With r²SCAN, we obtain for FeMnSi2Y (F222) a theoretical band-gap energy of 0.00 eV.

Calculations on C6H4Br2O2Se (Pc) (P = 2 GPa) with r2SCAN+D3(BJ)-ATM yield a mean atomic volume of 12.4 Å3/atom. In experiments on C6H4Br2O2Se (Pc) at ambient pressure, the volume is 13.96 Å³/atom (120 K, diffraction).

Calculations on ZrSnSi2O8 (I-4) (+3% biaxial strain in the (001) plane, other dimensions held) with r²SCAN (remark: doubtful) yield a hole effective mass (harmonic mean over directions) of 1.728 m0.

Calculations on FeNiPd (P-6m2) with EAM (force field) yield a lowest Γ-point phonon frequency excluding acoustic modes (imaginary reported as negative) of -113.3 1/cm.

With DFT-LDA, we obtain for AlLi7 (P-1) a mean atomic volume of 17.2 Å3/atom.

Calculations on MnPd6Zr (P4/mmm) with r²SCAN yield a theoretical band-gap energy of 0.00 eV.

With GGA-PBEsol, we obtain for AlFe2GaRh2Ti2 (P-4m2) a formation energy of -0.74 eV per atom.

Calculations on N2TiZr (C2/m) (uniaxial strain ε = -1.5% along [100]) with PET-OMat-S (machine-learned potential) yield a strain energy Es of 2.398 meV atom⁻¹ and a uniaxial normal stress (compression negative) of -4.633 GPa.

With B1WC, we obtain for BeNa2P2Pb (P3m1) (-3% isotropic strain within the (0001) plane) a theoretical band-gap energy of 0.67 eV.

With r²SCAN, we obtain for HfN6Y5 (C2/m) (P = 10 GPa) a mean atomic volume of 13.3 Å3/atom.

Calculations on Al2CoCu (Imm2) with GGA-PBEsol yield a formation energy of -0.25 eV per atom.

With LDA+U, we obtain for Ca2O3Zn (P-3m1) (remark: doubtful) a hole effective mass (harmonic mean over directions) of 0.924 m0.